Simulation summary

According to PBE0, Ca<sub>2</sub>ZnN<sub>2</sub> (I4/mmm) has a theoretical largest eigenvalue gap in the neighborhood of the Fermi level of 2.330 eV and a theoretical HOMO-LUMO energy gap ΔE<sub>HL</sub> of 2.330 eV. Measurements on Ca2ZnN2 (I4/mmm) find a band gap of 1.6 eV (crystalline Ca2ZnN2, powder).